DFT results

Calculations on LiO [Fm-3m] (no spin) with DFT-PBE yield a volume of 8 Å³ per atom. Measurements on LiO (P63/mmc) find a volume of 8.47 Å³/atom (diffraction). With DFT (r2SCAN), we obtain for MnCu5Be2 [P4/mmm] a volume of 11 Å³ per atom. Calculations on Cu2Tl2SiS4 [C2/c] with r²SCAN+rVV10 yield a volume of 23 Å³ per atom. Calculations on Mg2CaF6 [P-31m] with hybrid DFT (HSE06) yield a volume of 13 Å³ per atom. With r²SCAN+rVV10, we obtain for InLuI4 [C2/m] a volume of 41 Å³ per atom. With DFT (r2SCAN), we obtain for InMgRbF6 [F-43m] a volume of 15 Å³ per atom. With DFT (r2SCAN), we obtain for Fe2ThGe2 [I4/mmm] a volume of 18 Å³ per atom. Calculations on Pd8H [F-43m] with DFT (r2SCAN) yield a volume of 14 Å³ per atom. With DFT (r2SCAN), we obtain for ThCaGe3 [P-4m2] a volume of 24 Å³ per atom. With r²SCAN+rVV10, we obtain for LaKSiS4 [P21] a volume of 25 Å³ per atom. With DFT-PBE, we obtain for KCaAl6Si2 [P4/mmm] a volume of 23 Å³ per atom. With DFT (r2SCAN), we obtain for TmCu2In [Fm-3m] a volume of 17 Å³ per atom. In experiments on it, the volume is 17.25 Å³/atom (diffraction). With DFT-PBE, we obtain for L12-ordered Pt3Ni a volume of 15 Å³ per atom. Calculations on TiRh3 [Pm-3m] with DFT (r2SCAN) yield a volume of 14 Å³ per atom. Measurements on TiRh3 (Pm-3m) find a volume of 13.96 Å³/atom (diffraction). With r²SCAN+rVV10, we obtain for Pd2TlS3 [R-3m] a volume of 21 Å³ per atom. With DFT-PBEsol, we obtain for PdHfCaLi [P4/nmm] a volume of 22 Å³ per atom.